{"compound": "SnSi2O6", "space_group": "C2", "method": "SevenNet-l3i5 (machine-learned potential)", "volume [A^3/atom]": 14.8}
{"compound": "hexagonal ReB2", "space_group": "P63/mmc", "method": "PET-OMat-S (machine-learned potential)", "volume [A^3/atom]": 9.2, "expt.": "volume = 9.08 Å³/atom (diffraction)"}
{"compound": "calcium cadmium germanide CaCd₃Ge", "space_group": "P4/nmm, No. 129", "method": "PET-MAD-S 1.6 (machine-learned potential)", "volume [A^3/atom]": 23.7}
{"compound": "Fe-Co-Pt compound FeCoPt", "space_group": "Imm2, No. 44", "method": "EAM (force field)", "volume [A^3/atom]": 12.1}
{"compound": "calcium magnesium cadmium oxide Ca₂Mg₂CdO₅", "space_group": "Immm, No. 71", "method": "DFT-PBEsol", "volume [A^3/atom]": 11.8}
{"compound": "Se", "space_group": "P3₁21, No. 152", "method": "PET-MAD-S 1.6+D3(BJ) (machine-learned potential)", "remark": "doubtful: it relaxed to a cell whose proportions differ from the given one's by over 8%", "volume [A^3/atom]": 27.6, "expt.": "volume = 27.26 Å³/atom (diffraction)"}
{"compound": "cobalt nickel silicide CoNiSi₄", "space_group": "C2/m, No. 12", "method": "GFN1-xTB (tight binding)", "volume [A^3/atom]": 14.2}
{"compound": "InGa2Al2As5", "space_group": "Cm", "method": "MACE-MPA-0 (machine-learned potential)", "volume [A^3/atom]": 24.6}
{"compound": "calcium bismuth sulfide Ca₄Bi₂S", "space_group": "Fmmm, No. 69", "method": "MACE-MPA-0 (machine-learned potential)", "volume [A^3/atom]": 32.4}
{"compound": "scandium telluride Sc₈Te", "space_group": "P6̄2m, No. 189", "method": "DFT (r2SCAN)", "volume [A^3/atom]": 24.5}
{"compound": "aluminum gallium arsenide AlGaAs₂", "space_group": "Cm, No. 8", "method": "GFN1-xTB (tight binding)", "volume [A^3/atom]": 22.8}
{"compound": "Ta2Fe2BiSb", "space_group": "P-4m2", "method": "DFT-PBEsol", "volume [A^3/atom]": 17.5}
{"compound": "Hf₂ZrSSe₅", "space_group": "Cm, No. 8", "method": "r²SCAN+D3(BJ)", "volume [A^3/atom]": 24.8}
{"compound": "Sc2AlN3", "space_group": "I4/mmm", "method": "DFT-PBEsol", "volume [A^3/atom]": 10.4}
{"compound": "Pt-Ni-Al compound PtNiAl₃", "space_group": "P3m1, No. 156", "method": "DFT-PBE", "volume [A^3/atom]": 15.2}
{"compound": "TiSnS2Se2", "space_group": "P2/m", "method": "PBE+D3(BJ)", "volume [A^3/atom]": 21.9}